crystal, symmetry, case, theory, remark, result, measured
Te, "Pmma, #51", -, PBE+D3(BJ), doubtful, N(E) within ~0.2 eV of EF 0.545 states/eV per atom; average Fermi velocity 11.93 10⁵ m/s, -
ZrMn6Sn6, "P6/mmm, #191", -, GGA-PBEsol, -, V/N 17 A^3/atom, -
YScAlN3, "I4mm, #107", -, r²SCAN, -, theoretical band-gap energy 0.8 eV, -
Cu2CdO4, Fd-3m, -, SevenNet-0 (machine-learned potential), without LO-TO splitting, highest phonon wavenumber at q = 0 (without LO–TO splitting) 572 1/cm, -
InGaNAs, "Pmm2, #25", -, PET-OMat-S (machine-learned potential), -, frequency of the lowest Γ-point optical mode (negative values denote imaginary frequencies) 84.13 1/cm, -
Al2CS, "R-3m, #166", "+1% strain along [1-100], no Poisson relaxation", GGA-PBE, -, "N(E) within ~0.2 eV of EF 0.037 states/eV per atom; E_strained − E_unstrained 1.278 meV atom⁻¹; uniaxial stress (+ tensile, − compressive) 3.411 GPa", -
BaI2, "Pnma, #62", -, GGA-PBEsol, -, static dielectric constant ε0 12, -
Li5FeTi6O16, Pm, -, PBE+U, -, E_f -3.0 eV atom⁻¹, -
vacancy-ordered double perovskite Cs2HfI6, -, -, PBE0@PBE, -, theoretical band-gap energy 3.9 eV, -
MoS2, -, "two-dimensional (2D) nanosheet, uniaxial strain of +1% in the sheet plane, transverse to the shortest primitive vector", SCAN, -, theoretical smallest valence-to-conduction band gap at the same k-point 1.725 eV, -
KGeAsI2, "P-6m2, #187", P = 1.5 GPa, GGA-PBE, -, V/N 35 A^3/atom, -
NiV2, Fm-3m, -, RPBE, -, E_f 0.5 eV atom⁻¹, -
NiPtF6, R-3, -, PET-OMat-S (machine-learned potential), -, V/N 13 A^3/atom, volume 12.00 Å³/atom (diffraction)
Zn2SSe, "Cm, #8", -, GGA-PBEsol, -, unit cell dimension a 12.88 angstrom; lattice parameter b 3.885 angstrom; c-axis lattice parameter 6.730 angstrom; ρ_calc 4.844 g/cm³; average nearest-neighbor distance 2.349 angstrom; lattice parameter β (conventional cell) 100.1 °, -
KNa7B4O10, "P1, #1", -, MACE-MPA-0 (machine-learned potential), without LO-TO splitting, highest phonon wavenumber at q = 0 (without LO–TO splitting) 1301 1/cm, -
PtMoTe4, P2/m, at 1 GPa, optB88-vdW, -, N(E) within ~0.2 eV of EF 0.709 states/eV per atom, -